First-principles data

| Compound | Symmetry | Method | Result | observed |
|---|---|---|---|---|
| CuLi$_{2}$O$_{12}$P$_{4}$ | P$\bar{1}$ | r2SCAN shifted to the HSE06 gap | refractive index extrapolated to infinite wavelength 1.58; electronic dielectric constant 2.49; real refractive index (589 nm) 1.59; long-wavelength Δn 0.084; 589 nm birefringence 0.095; V$_{d}$ 59 | - |
| TlBiMg2O6 | R3 | r2SCAN shifted to the HSE06 gap | refractive index extrapolated to infinite wavelength 2.22; electronic dielectric constant 4.93; real refractive index (589 nm) 2.44; long-wavelength Δn 0.094; 589 nm birefringence 0.123; direct absorption onset at α = 1 μm⁻¹ 2.22 eV | - |
| C$_{8}$H$_{20}$AlNO | P$\bar{1}$ | r2SCAN+rVV10 shifted to the HSE06 gap | refractive index extrapolated to infinite wavelength 1.57; electronic dielectric constant 2.46; real refractive index (589 nm) 1.58; long-wavelength Δn 0.024; 589 nm birefringence 0.025; V$_{d}$ 62 | - |
| MnO$_{12}$Sr$_{4}$Ti$_{3}$ | Im$\bar{3}$m | r2SCAN+U shifted to the HSE06 gap | refractive index extrapolated to infinite wavelength 2.26; electronic dielectric constant 5.12; real refractive index (589 nm) 2.36; V$_{d}$ 16; direct absorption onset at α = 1 μm⁻¹ 3.50 eV; computed energy difference ΔE (absorption onset minus band gap) 0.45 eV | - |
| Fe3(PO4)2·8H2O | C2/m | r2SCAN+U+rVV10 shifted to the HSE06 gap | refractive index extrapolated to infinite wavelength 1.63; electronic dielectric constant 2.66; real refractive index (589 nm) 1.65; long-wavelength Δn 0.031; 589 nm birefringence 0.032; V$_{d}$ 62 | refractive index = 1.579, size of the birefringence = 0.054 (vivianite, single crystal, at 589 nm) |
| K2ScNpSe4 | P2/m | r2SCAN+rVV10 shifted to the HSE06 gap | refractive index extrapolated to infinite wavelength 2.47; electronic dielectric constant 6.08; real refractive index (589 nm) 2.89; long-wavelength Δn 0.413; 589 nm birefringence 0.836; direct absorption onset at α = 1 μm⁻¹ 1.29 eV | - |
| CaCl$_{6}$InRb | P$\bar{3}$1c | r2SCAN+rVV10 shifted to the HSE06 gap | refractive index extrapolated to infinite wavelength 1.64; electronic dielectric constant 2.69; real refractive index (589 nm) 1.66; long-wavelength Δn 0.012; 589 nm birefringence 0.013; V$_{d}$ 41 | - |
| Ba$_{2}$BeS$_{5}$Zr | Cmc2$_{1}$ | r2SCAN+rVV10 shifted to the HSE06 gap | refractive index extrapolated to infinite wavelength 2.41; electronic dielectric constant 5.82; real refractive index (589 nm) 2.62; long-wavelength Δn 0.147; 589 nm birefringence 0.237; direct absorption onset at α = 1 μm⁻¹ 2.59 eV | - |
| C$_{11}$H$_{14}$N$_{2}$O$_{3}$ | P1 | r2SCAN+rVV10 shifted to the HSE06 gap | refractive index extrapolated to infinite wavelength 1.78; electronic dielectric constant 3.15; real refractive index (589 nm) 1.87; long-wavelength Δn 0.212; 589 nm birefringence 0.282; V$_{d}$ 9.4 | - |
| SmCrTeO6 | P-31c | r2SCAN+U shifted to the HSE06 gap | refractive index extrapolated to infinite wavelength 1.93; electronic dielectric constant 3.74; real refractive index (589 nm) 1.97; long-wavelength Δn 0.070; 589 nm birefringence 0.078; V$_{d}$ 40 | - |
| NiSTe | Pmn2$_{1}$ | r2SCAN shifted to the HSE06 gap | refractive index extrapolated to infinite wavelength 4.89; electronic dielectric constant 23.9; real refractive index (589 nm) 3.16; long-wavelength Δn 0.480; 589 nm birefringence 1.072; direct absorption onset at α = 1 μm⁻¹ 0.80 eV | - |
| CaP$_{2}$Si | C2/c | r2SCAN shifted to the HSE06 gap | refractive index extrapolated to infinite wavelength 2.91; electronic dielectric constant 8.49; real refractive index (589 nm) 3.27; long-wavelength Δn 0.039; 589 nm birefringence 0.060; direct absorption onset at α = 1 μm⁻¹ 2.29 eV | - |
| AcPdTeO6 | P-31c | r2SCAN shifted to the HSE06 gap | refractive index extrapolated to infinite wavelength 2.10; electronic dielectric constant 4.39; real refractive index (589 nm) 2.29; long-wavelength Δn 0.215; 589 nm birefringence 0.453; direct absorption onset at α = 1 μm⁻¹ 2.20 eV | - |
| H$_{2}$PSe$_{2}$Tl | C2/m | r2SCAN+rVV10 shifted to the HSE06 gap | refractive index extrapolated to infinite wavelength 2.49; electronic dielectric constant 6.18; real refractive index (589 nm) 2.71; long-wavelength Δn 0.307; 589 nm birefringence 0.340; direct absorption onset at α = 1 μm⁻¹ 2.58 eV | - |
| Ga2GeO4 | Ama2 | r2SCAN shifted to the HSE06 gap | refractive index extrapolated to infinite wavelength 1.85; electronic dielectric constant 3.42; real refractive index (589 nm) 1.90; long-wavelength Δn 0.071; 589 nm birefringence 0.079; V$_{d}$ 25 | - |
| C$_{7}$H$_{6}$AgF$_{3}$N$_{4}$O$_{3}$S | P2$_{1}$ | r2SCAN+rVV10 shifted to the HSE06 gap | refractive index extrapolated to infinite wavelength 1.71; electronic dielectric constant 2.91; real refractive index (589 nm) 1.74; long-wavelength Δn 0.273; 589 nm birefringence 0.301; V$_{d}$ 32 | - |
| Al$_{2}$Co$_{3}$O$_{12}$Si$_{3}$ garnet | - | r2SCAN+U shifted to the HSE06 gap | refractive index extrapolated to infinite wavelength 1.80; electronic dielectric constant 3.22; real refractive index (589 nm) 1.82; V$_{d}$ 54; direct absorption onset at α = 1 μm⁻¹ 5.05 eV; computed energy difference ΔE (absorption onset minus band gap) 0.01 eV | - |
| AcCa$_{2}$N$_{4}$Nb | Pmn2$_{1}$ | r2SCAN shifted to the HSE06 gap | refractive index extrapolated to infinite wavelength 2.34; electronic dielectric constant 5.49; real refractive index (589 nm) 2.46; long-wavelength Δn 0.033; 589 nm birefringence 0.043; V$_{d}$ 15 | - |
| cubic strontium manganese trioxide | - | r2SCAN+U shifted to the HSE06 gap | refractive index extrapolated to infinite wavelength 2.63; electronic dielectric constant 6.93; real refractive index (589 nm) 3.13; direct absorption onset at α = 1 μm⁻¹ 2.35 eV; computed energy difference ΔE (absorption onset minus band gap) 0.45 eV; direct absorption onset at α = 10 μm⁻¹ 2.40 eV | electronic permittivity = 7.6 (cubic perovskite, ceramic, 300 K, infrared reflectivity above the phonon frequencies) |
| Li3Mn2O5 | P-1 | r2SCAN+U shifted to the HSE06 gap | refractive index extrapolated to infinite wavelength 2.16; electronic dielectric constant 4.65; real refractive index (589 nm) 2.25; long-wavelength Δn 0.194; 589 nm birefringence 0.217; V$_{d}$ 14 | - |
| HgTeTl$_{2}$ | R$\bar{3}$m | r2SCAN+rVV10 shifted to the HSE06 gap | refractive index extrapolated to infinite wavelength 4.51; electronic dielectric constant 20.3; real refractive index (589 nm) 5.63; long-wavelength Δn 0.804; 589 nm birefringence 1.017; direct absorption onset at α = 1 μm⁻¹ 1.28 eV | - |
| AgB$_{2}$HfO$_{6}$ | C2/c | r2SCAN shifted to the HSE06 gap | refractive index extrapolated to infinite wavelength 2.23; electronic dielectric constant 4.99; real refractive index (589 nm) 2.09; long-wavelength Δn 0.564; 589 nm birefringence 1.301; direct absorption onset at α = 1 μm⁻¹ 1.89 eV | - |
| C10H18CaO5 | P-1 | r2SCAN+rVV10 shifted to the HSE06 gap | refractive index extrapolated to infinite wavelength 1.58; electronic dielectric constant 2.48; real refractive index (589 nm) 1.59; long-wavelength Δn 0.046; 589 nm birefringence 0.048; V$_{d}$ 66 | - |
| F$_{8}$Rb$_{3}$Ti | Cmcm | r2SCAN shifted to the HSE06 gap | refractive index extrapolated to infinite wavelength 1.46; electronic dielectric constant 2.14; real refractive index (589 nm) 1.48; long-wavelength Δn 0.095; 589 nm birefringence 0.109; V$_{d}$ 47 | - |